DFT results

Zr2Ti3N5 [C2/m], (001) surface, 14.6 Å film by DFT-PBEsol => mean nearest-neighbour (NN) spacing 2.073 Å, geometric slab thickness excluding atomic radii 13.59 Å, shortest interatomic distance 1.949 Å
NiSb2Te4 [R-3m], 2D sheet, 2 layers thick by vdW-DF-C09 => density of states within about 0.2 eV of the Fermi energy 0.691 states/eV per atom
titania [P6_222], (10-11)-oriented surface, t_film = 3.9 Å by DFT-HSE06 => calculated lowest direct bandgap 4.275 eV [lab value: bulk TiO2 (anatase, I41/amd): smallest direct gap = 3.98 eV (experiment quoted from earlier work)]
sodium zinc antimonide [P4/nmm], (100)-oriented surface, t_film = 11.0 Å by r²SCAN+D3(BJ) (remark: doubtful: it includes the strain energy of another functional's geometry) => surface energy per unit area 0.6 J m⁻²
ordered Ga0.5Al0.5P [Pmc2_1] by PET-MAD-S 1.6 (machine-learned potential) => Voigt–Reuss–Hill shear modulus 48.54 GPa, Hill-averaged Young's modulus 121.3 GPa
InSc2N3 [P3m1], (11-20)-oriented surface, t_film = 5.2 Å by DFT-HSE06 => E_vac − E_CBM 2.7 eV
PdNiGaAs [Pmn2_1], (010)-oriented surface, t_film = 11.3 Å by r²SCAN+rVV10 => E_vac − E_F 4.9 eV
1T-platinum(IV) selenide, 2D sheet, 3 layers thick by DFT (LDA) => E_vac − E_F 5.0 eV
Ga2AlAs3 [Imm2], (010)-oriented surface, t_film = 18.1 Å by PBE+D3 => ionization potential (IP) 5.1 eV
ordered SnSe0.5Te0.5 [R-3m], (11-20)-oriented surface, t_film = 6.6 Å by DFT-PBE => mean nearest-neighbour (NN) spacing 2.976 Å, geometric slab thickness excluding atomic radii 4.394 Å, shortest interatomic distance 2.913 Å
RhCo [Amm2] by DFT-PBEsol => D(E_F) 1.408 states/eV per atom, spin polarization near the Fermi level -11.40 %, largest atomic spin magnetic moment 1.722 Bohr magnetons
Co2Pd [P-3m1], (11-20)-oriented surface, t_film = 6.6 Å by DFT-PBE => mean nearest-neighbour (NN) spacing 2.422 Å, geometric slab thickness excluding atomic radii 5.535 Å, shortest interatomic distance 2.329 Å
AlIn2Ga9N12 [P31m] by GFN1-xTB (tight binding) => Voigt–Reuss–Hill shear modulus 45.70 GPa, Hill-averaged Young's modulus 118.1 GPa, frequency of the highest optical mode at Γ in the computed cell 525.1 1/cm, energy relative to the composition-weighted average of InGa3N4 and AlGa3N4 in their P3m1 forms -20.62 meV atom⁻¹, Hill-averaged Poisson ratio 0.292, Vickers hardness (empirical model) 6.900 GPa
NaAgTiWO6 [R3] by MS2 => energy relative to the composition-weighted average of Na2TiWO6 and Ag2TiWO6 in their R3 forms 0.218 meV atom⁻¹
ordered Ga0.25Al0.75P0.25Sb0.25As0.5 [Pm] by PET-OMAD-S (machine-learned potential) => cell volume per atom 24 Å^3/atom
TaWO4 [Cmmm], Cl substituting for O (next to 1 Ta and 2 W), 6.25% Cl by DFT-PBEsol (remark: doubtful: the cells may differ in a second way, such as a distortion that only some of them made, so their differences needn't come from the stated change) => density of states within about 0.4 eV of the Fermi energy 0.343 states/eV per atom